According to HSE06, IrRuLa4 [Cmmm, orthorhombic] has a computed band gap of 0.0 eV.

At the HSE06 level, a (110) slab of WTaSi4 [P4/mmm, tetragonal] (6.8 Å thick film) (remark: doubtful: it includes the strain energy of another functional's geometry) shows a γ_surf of 2.6 J m⁻².

At the HSE06 level, a sheet of CdCl2-type CoCl2 [R-3m] (2 layers) shows a net magnetization of 1.0 μB/atom.

According to BEEF-vdW, PtRu2Sc3 [P-3m1, trigonal] has a DOS near EF (about ±0.4 eV) of 0.438 states/eV per atom.

At the HSE06 level, a neutral V_Al center (site 3 of 6) in ordered Ga0.25Al0.75As [R3m, rhombohedral] (supercell size: 48 atoms) shows a computed width of the largest electronic gap close to EF of 1.071 eV and a computed ε(lowest unoccupied) − ε(highest occupied) of 0.000 eV. In the lab, undoped Ga0.25Al0.75As (alloy, F-43m) shows a band gap of 2.0 eV (300 K, indirect, Schottky barrier photoresponse).

At the r2SCAN level, a (001) slab of HfCu2BaSe4 [I222, orthorhombic] (4.2 Å thick film) shows an ionisation energy of 5.4 eV.

At the PBEsol level, a neutral Na_i center in NbNaCs2OF5 [I4mm, tetragonal] (30-atom supercell, referenced to the pure elements) shows an E_form of 1.9 eV.

According to PET-OMat-S (machine-learned potential), a neutral V_Ga center in Ga3Ta2Hf3 [P-31m, trigonal] (48-atom supercell, referenced to the pure elements) has an E_form of 3.0 eV.

According to r2SCAN, a F_O center (site 1 of 3) in CdO [R3m, rhombohedral] (sublattice concentration 1/12) has a substitution energy E_sub of -1.3 eV.

According to PBEsol, K2PtBr4 [P4/mmm] has an ε(0) of 6. As measured, it has a static permittivity of 4.2 (along c, far-infrared reflectance).

At the PBEsol level, a (100)-cut slab of PdLa3 (approximately 7 Å thick) shows a DOS near EF (about ±0.2 eV) of 1.289 states/eV per atom.

According to HSE06, ZrBi3Na3S8 [R-3m, rhombohedral] has an average volume per atom of 25 Å³/atom.

At the PBEsol level, a (11-20) slab of NiRuSrO6 [P312, trigonal] (10.0 Å thick film) (remark: doubtful) shows a γ_surf of 0.7 J m⁻².

At the HSE06 level, a neutral V_P center (site 2 of 5) in Al3Ga3P5Sb [Cm, monoclinic] (supercell size: 36 atoms) shows a computed width of the largest electronic gap close to EF of 0.403 eV and a computed ε(lowest unoccupied) − ε(highest occupied) of 0.000 eV.

According to HSE06, SnAl2Te [I-42d, tetragonal] has a ρ of 4.122 g/cm3, a mean nearest-neighbor separation of 2.670 Å, a length of lattice vector a of 6.215 Å, a length of lattice vector c of 12.53 Å and a mean interatomic distance between tin and its 4 nearest neighbouring atoms of 2.642 Å.

At the LDA level, the (100) surface of Rh2CoSn [I4/mmm] (8.0 Å film) shows a DOS near EF (about ±0.2 eV) of 1.511 states/eV per atom, a DOS spin polarization near EF of -52.64 % and a largest local magnetic moment (spin contribution) of 1.783 Bohr magnetons.

According to HSE06, a Mn_V center in VNbP [P31m, trigonal] (sublattice concentration 1/9) has a DOS near EF (about ±0.4 eV) of 0.353 states/eV per atom.

According to r2SCAN, the (110) surface of K3BAs2 [C2/c] (12.6 Å film) has a computed band gap of 1.6 eV.

At the r2SCAN level, HfZr4Zn [P4/mmm] shows an average volume per atom of 22 Å³/atom.

According to HSE06, a (10-10) slab of GaCoY [P-62m, hexagonal] (11.9 Å thick film) has a computed band gap of 0.0 eV.

According to PBEsol, rock-salt TmAs [Fm-3m] has a DOS near EF (about ±0.2 eV) of 4.785 states/eV per atom, an average Fermi velocity of 0.789 10⁵ m/s, a DOS spin polarization near EF of -89.06 % and a largest local magnetic moment (spin contribution) of 1.526 Bohr magnetons.

At the rVV10 level, a nanosheet of Sn2VS5Se [Cm, monoclinic] (number of layers: 2) shows a DOS near EF (about ±0.2 eV) of 0.301 states/eV per atom, a DOS spin polarization near EF of 70.55 % and a largest local magnetic moment (spin contribution) of 0.997 Bohr magnetons.

At the r2SCAN level, a neutral V_S center in Cd2OS [P3m1, trigonal] (supercell size: 36 atoms) shows a mean radial displacement of the defect's first coordination shell (positive outward) of -0.272 Å and a maximum change in position of a host atom of 0.517 Å.

According to optPBE-vdW, a neutral Sr vacancy in SrCa3Pd4 [P4/mmm] (32-atom cell, from the pure elements) (remark: doubtful: it includes the strain energy of another functional's geometry) has an E_form of 2.4 eV.

At the HSE06 level, the (001) surface of AgCu3 [Imma] (22.1 Å film) shows a vacuum work function of 4.2 eV.

At the LDA level, the (10-10) surface of CaAg2Ga [R-3m] (6.5 Å film) shows a computed band gap of 0.0 eV.

According to PET-OMat-S (machine-learned potential), Al4PtNiCo4Ir2Ti4 [I-42m, tetragonal] has an average volume per atom of 13 Å³/atom.

According to HSE06, the (100) surface of NbRhNi [Amm2] (9.6 Å film) has a vacuum work function of 4.4 eV.

At the DSH level, a neutral Al_As center in ordered Ga0.5Al0.5P0.75As0.25 [Cmm2, orthorhombic] (supercell size: 32 atoms) (remark: doubtful: the k-mesh, or the interpolation on it, may be too coarse) shows a computed ε(lowest unoccupied) − ε(highest occupied) of 0.000 eV.

According to MACE-MPA-0 (machine-learned potential), a neutral V_Mn center in GaRuMnTa [F-43m, cubic] (32-atom supercell, referenced to the pure elements) has an E_form of 1.2 eV.

According to HSE06, the (110) surface of Y5PtTe4 [I4/mmm] (6.0 Å film) has a computed band gap of 0.0 eV.

According to Stillinger-Weber (force field), a (010) slab of Zn2CdS3 [Cc, monoclinic] (5.9 Å thick film) has a γ_surf of 1.1 J m⁻².